* white tin (tin), ε_[100] = +1%, uniaxial: r2SCAN (remark: without LO-TO splitting) maximum zone-center phonon frequency (no LO-TO splitting) 125 cm^-1; vs experiment: unstrained Sn (beta-Sn, body-centred tetragonal, I41/amd): highest zone-centre phonon 125.1 cm⁻¹ (300 K, Raman scattering)